Computed values

According to DFT (PBE), ordered Pd2Ge0.5Si0.5 (P-6m2) has a lattice constant a of 4.251 Å, a lattice constant c of 5.708 Å, a density of 9.787 g/cm³ and a mean distance to the nearest neighbour of 2.573 Å.
At the PBE+D4 level, rock-salt RbF (-1% (110) biaxial strain) shows a volume of 23.2 Å³ per atom. As measured, unstrained RbF (Fm-3m) has a volume of 22.43 Å³/atom (diffraction).